BaCa2MgSi2O8 (P-3): theory against experiment

Lattice constant c: lab: 6.795 Å (diffraction) | calculated: hybrid DFT (HSE06) 6.804 Å; DFT (r2SCAN) 6.8 Å
Lattice constant a: lab: 5.427 Å (powder, X-ray and neutron Rietveld); 5.427 Å (diffraction) | calculated: hybrid DFT (HSE06) 5.432 Å; DFT (r2SCAN) 5.425 Å
Volume: lab: 12.38 Å³/atom (diffraction) | calculated: optPBE-vdW 12.74 Å³/atom; hybrid DFT (HSE06) 12.42 Å³/atom; DFT (PBEsol) 12.28 Å³/atom; r²SCAN+rVV10 12.25 Å³/atom; DFT (LDA) 11.89 Å³/atom; DFT (r2SCAN) 12.38 Å³/atom; MACE-MPA-0 (machine-learned potential) 12.85 Å³/atom; rigid-ion Morse (force field) 12.67 Å³/atom; SevenNet-l3i5 (machine-learned potential) 12.82 Å³/atom; BLYP 13.15 Å³/atom; CAM-B3LYP 12.43 Å³/atom